Simulation summary

Calculations on Zr8Cu2FeNi (P422) (+5.4% shear strain between [001] and [110]) with r²SCAN yield a mean nearest-neighbor separation of 2.689 Å, a minimum first-shell distance around Zr of 2.679 Å and a d_max from Zr to its first coordination shell of 3.507 Å.

Calculations on AgMoBa2O6 (C2/m) with optB88-vdW yield a mean atomic volume of 14.7 Å³ per atom.

With r²SCAN, we obtain for ordered Hg0.2Mg0.8Se0.4Te0.6 (R3m) ([11-20] axis strained uniaxially by +1.6%) a reciprocal of the direction-averaged inverse hole effective mass of 0.290 m_e, a strain energy Es of 1.010 meV/atom and a uniaxial stress (+ tensile, − compressive) of 0.654 GPa.

Calculations on Pd12TiSc3 (P-3m1) with r²SCAN yield a mean atomic volume of 15.5 Å³ per atom.

Calculations on C22H24S2 (P-1) (at 0.5 GPa) with GAM (remark: doubtful) yield an effective mass of electrons of 4.35 m_e.

With rVV10, we obtain for C6H6IAs (P21/m) a mean atomic volume of 13.4 Å³ per atom.

Calculations on BaCaRu2O6 (P3m1) with r²SCAN yield a calculated band gap of 0.00 eV.

Calculations on Al5Ni2RuCo2 (P4mm) ([001] axis strained uniaxially by -1.5%) with PBEsol yield a mean atomic volume of 11.8 Å³ per atom.

With HSE06, we obtain for B2PAs (R3m) (under biaxial strain of +1.2% in the (10-10) plane) an effective mass of electrons of 0.29 m_e.

With PBEsol, we obtain for PtVSe4 (C2/m) (remark: doubtful: it includes the strain energy of another functional's geometry) an enthalpy of formation of -0.45 eV/atom.

Calculations on bismuth(III) bromide (P2_1/c) ([010] axis strained uniaxially by +1%) with r2SCAN+D3(BJ) yield a mean atomic volume of 35.9 Å³ per atom. In experiments on unstrained BiBr3 (C2/m), the volume is 36.37 Å³/atom (diffraction).

With HSE06, we obtain for Ag2HgSiSe2Te2 (Pm) a calculated smallest valence-to-conduction band gap at the same k-point of 0.586 eV.

With HSE06, we obtain for ordered Ge0.375Sn0.375Si0.25 (Cm) a calculated smallest valence-to-conduction band gap at the same k-point of 0.876 eV.

Calculations on Bi6O8S (R-3) with PBEsol (remark: doubtful) yield a reciprocal of the direction-averaged inverse hole effective mass of 1.628 m_e.

With HSE06, we obtain for Ba3GeSe4 (P4/mmm) (on the lattice of Ba3GeS4) an optical absorption threshold at 10 per micron of 1.978 eV, an optical reflectance for 589 nm light of 35.09 %, a n(589 nm) of 3.434, an extinction coefficient k at 589 nm of 1.224, a n(193 nm) of 2.165 and an extinction coefficient k at 193 nm of 1.120.

With MACE-MPA-0 (machine-learned potential), we obtain for NiPd4Co4 (I4/mmm) a mean atomic volume of 13.2 Å³ per atom.

With HSE06, we obtain for Bi3Cu3Te5Se (Cm) (remark: doubtful: the cells may differ in a second way, such as a distortion that only some of them made, so their differences needn't come from the stated change) a calculated smallest valence-to-conduction band gap at the same k-point of 0.819 eV.

With r2SCAN-L, we obtain for CdSr2O2I2 (C2/m) (remark: doubtful: it includes the strain energy of another functional's geometry) an enthalpy of formation of -2.11 eV/atom.

With OFR2, we obtain for ZnGeSe (P3m1) a mean atomic volume of 19.1 Å³ per atom.

With TM, we obtain for rutile molybdenum(IV) oxide (under biaxial strain of -0.75% in the (110) plane) a N(E) within ~0.2 eV of EF of 0.246 states/eV per atom, a near-EF spin polarization of 83.23 % and a largest local magnetic moment (spin contribution) of 1.813 Bohr magnetons.

Calculations on Sn2SiSe3S (Cc) with LDA yield an effective mass of electrons of 0.44 m_e.

Calculations on MgLa2CrO6 (R-3) with mBEEF yield a mean atomic volume of 11.8 Å³ per atom.

With PBEsol, we obtain for CuAg7 (I4/mmm) a min. optical phonon freq. at Γ (imag. as negative) of 84.41 cm⁻¹.

With BEEF-vdW, we obtain for Al5Co2Ti (I4/mmm) a mean atomic volume of 13.8 Å³ per atom.

Calculations on Ag3AuCd2O8 (P-1) with r²SCAN yield a cell length a of 5.900 Å, a cell length b of 5.903 Å, a unit cell dimension c of 6.510 Å, a D_calc of 8.277 g/cm3, a mean nearest-neighbor separation of 2.056 Å and a minimum first-shell distance around Ag of 2.000 Å.

With HSE06, we obtain for NaCs2SbO4 (I-4) (at p = 1 GPa) a mean atomic volume of 21.4 Å³ per atom.

With DD-r2SCANH, we obtain for CoNaCs2C6N6 (Fm-3m) (under biaxial strain of +3.6% in the (001) plane) a calculated band gap of 9.72 eV.

Calculations on C10H10F2CdN6O2 (P-1) with GW (G0W0 from r2SCAN) yield a calculated smallest valence-to-conduction band gap at the same k-point of 5.537 eV.

With PBEsol, we obtain for SnPdMgLi (P4/nmm) a N(E) within ~0.4 eV of EF of 0.295 states/eV per atom and an energy relative to the F-43m ordering of 66.12 meV/atom.

With PET-MAD-S 1.6 (machine-learned potential), we obtain for W4TaZrHf2Si4 (Amm2) a mean atomic volume of 15.7 Å³ per atom.

With r²SCAN, we obtain for Nb4P5 (I4/m) (+1% biaxial strain in the (001) plane, other dimensions held) a N(E) within ~0.2 eV of EF of 0.507 states/eV per atom.

With HISS, we obtain for TaNb (Pmm2) a N(E) within ~0.2 eV of EF of 1.103 states/eV per atom.